According to r²SCAN+rVV10, HfO9Rb2Si3 (P63/m, #176) has a bulk modulus B_0 of 76 GPa.

At the r²SCAN+rVV10 level, AlCd2CuSe4 (I-4, #82) shows a cell volume per atom of 25 Å^3/atom.

At the r2SCAN meta-GGA level, Hf8C3N2 (C2/m) shows a formation energy from the elements of -1.1 eV/atom.

At the HSE06+D3 level, Cu2InAlTe4 (I-4) shows a cell volume per atom of 28 Å^3/atom.

According to r2SCAN meta-GGA, AlRhSi(001) (P21/m, #11) has a WF of 3.8 eV.

According to r²SCAN+rVV10, the (010) surface of HfZr2N (Cmc21) has a surface energy σ of 2.0 J/m2.

According to r2SCAN meta-GGA, HfN6Nb3 (P21/m, #11) has a cell volume per atom of 11 Å^3/atom.

According to r²SCAN (on a learned potential's structures, which DFT didn't relax again where its forces were small, with any size correction from that potential's own relaxations), FeO6Sr2Ta (P21/c, #14) (remark: here with no correction for the supercell's size) has a V_O hopping barrier E_mig for the easiest percolating pathway of 0.89 eV.

At the DD-r²SCANH with spin-orbit coupling level, Ca2ClNbO4 (Pbcm, #57) shows a smallest vertical gap relative to the band gap E_g, both from DD-r2SCANH of 0.00 eV.

At the r2SCAN meta-GGA level, Bi4CaTi3 (P-3m1, #164) (remark: the magnetic order is undecided) shows a magnetic moment per atom of 0.4 Bohr magnetons per atom.

According to HSE06 hybrid DFT, AlO6Y3 (R-3, #148) has a theoretical band gap of 6.4 eV.

According to r2SCAN meta-GGA, Ca2Pt3Sn5 (Pnma, #62) has a formation energy from the elements of -0.8 eV/atom.

According to HSE06 hybrid DFT, Tl3Cu3Ta2S8 (C2) has a theoretical band gap of 2.7 eV.

At the r²SCAN+rVV10 level, Cu5Ni4 (I4/mmm, #139) shows a mass per unit volume of 9.40 g/cm³, a signed distance to the hull of all other phases (positive above) of 45 meV per atom, a cohesive energy per atom of 4.43 eV/atom and a DOS at E_F of 0.59 per eV per atom.

In experiments on CuMn2O4 (Fd-3m), the volume is 10.25 Å³/atom (diffraction). At the r2SCAN meta-GGA level, CuMn2O4 (Imma, #74) shows a cell volume per atom of 10 Å^3/atom.

At the r2SCAN meta-GGA level, Ca2GaNi (R3m, #160) shows a magnetic moment per atom of 0.0 Bohr magnetons per atom.

According to r2SCAN meta-GGA, Cu2S2SeSi(100) (Cmc21, #36) has an ionization potential (IP) of 5.1 eV.

According to HSE06 with spin-orbit coupling where it matters, at 300 K, BrCuSe3 (Pmna, #53) has a HSE06 density-of-states hole mass m_dh of 1.15 m₀.

At the r2SCAN meta-GGA level, Ca3Pt2Al (Fd-3m) shows a site magnetic moment (max.) of 0.05 μ_B, a J_s of 0.04 T and a spin polarization ratio at the Fermi energy (absolute value) of 5 %.

At the r2SCAN meta-GGA level, OSnTi3 (Pm-3m, #221) shows an average surface energy γ_avg of the Wulff particle of 1.27 J/m2, a Wulff area ratio A_{hkl}/A_total for the dominant form of 63 %, an equilibrium morphology flatness of 1, an elongation of the Wulff polyhedron of 1, a sphericity of the Wulff shape of 0.93 and an E_f of a 5 nm nanoparticle of -1.122 eV/atom.

According to r²SCAN+rVV10, CdGeIn2N4 (I-42m, #121) has a formation energy from the elements of -0.1 eV/atom.

At the r2SCAN meta-GGA level, GdRh4Sr (F-43m, #216) (remark: the magnetic order is undecided) shows a site magnetic moment (max.) of 7.08 μ_B, a J_s of 0.74 T, a spin polarization ratio at the Fermi energy (absolute value) of 19 % and an energy advantage of parallel spin alignment over the best alternative arrangement of 3 meV per magnetic atom.

According to RPBE, As2Si2Zr5(100) (Cmce, #64) has a RPBE adsorption energy of N of -0.92 eV.

Experiment gives MgSe (Fm-3m) a density of 4.21 g/cm³ (rock salt). Experiment gives MgSe (phase not stated) a cohesive energy of 662 kJ/mol (heats of formation). At the r2SCAN meta-GGA level, NaCl-type MgSe shows a mass per unit volume of 4.18 g/cm³, a signed distance to the hull of all other phases (positive above) of 11 meV per atom and a cohesive energy per atom of 3.58 eV/atom.

At the r2SCAN meta-GGA level, the (001) surface of BaCo2P2 (I4/mmm) shows a surface energy σ of 0.8 J/m2.

At the the study of a defect (r²SCAN+rVV10, along one configuration coordinate) level, a Bi_{Te} center in ordered Cd0.5Zn0.5Te0.25Se0.75 (C2, #5) shows a full width at half height of the defect luminescence band at 300 K of 0.28 eV and a defect electron-phonon coupling strength (Huang-Rhys S) of 14.1.

At the DD-r²SCANH level, AlMgN3Si (Cc, #9) shows a theoretical band gap of 6.2 eV.

At the r2SCAN meta-GGA level, Al4Ba7Ge9(101) (Fmm2, #42) shows a surface energy σ of 0.6 J/m2.

At the r2SCAN meta-GGA level, AlNi15Zn4 (P4/mmm, #123) shows a site magnetic moment (max.) of 0.54 μ_B, a J_s of 0.36 T, a spin polarization ratio at the Fermi energy (absolute value) of 61 % and an energy advantage of parallel spin alignment over the best alternative arrangement of 14 meV per magnetic atom.

At the r2SCAN meta-GGA level, MnAl3 (P-6m2) shows a bulk modulus B_0 of 94 GPa.

At the HSE06 hybrid DFT level, La3ScO6 (P21/c) shows a theoretical E_g^dir of 5.92 eV.

At the r2SCAN meta-GGA level, AlSi31Ti16 (C2, #5) shows a mass per unit volume of 4.10 g/cm³, a signed distance to the hull of all other phases (positive above) of 34 meV per atom, a cohesive energy per atom of 5.17 eV/atom and a DOS at E_F of 0.37 per eV per atom.